{"formula": "hexagonal niobium disilicide", "xc": "PET-MAD-S 1.6 (machine-learned potential)", "volume [Å³/atom]": 14, "observed": "volume 14.60 Å³/atom (diffraction)"}
{"formula": "ordered Mg0.75Cd0.25O", "sg": "Cmmm", "case": "under 15 GPa pressure", "xc": "DFT-PBEsol", "volume [Å³/atom]": 10}
{"formula": "K3RbZnAs2", "sg": "R3m", "xc": "DFT-PBEsol", "volume [Å³/atom]": 37}
{"formula": "RuPt", "sg": "Pmma", "xc": "MACE-MPA-0 (machine-learned potential)", "volume [Å³/atom]": 15}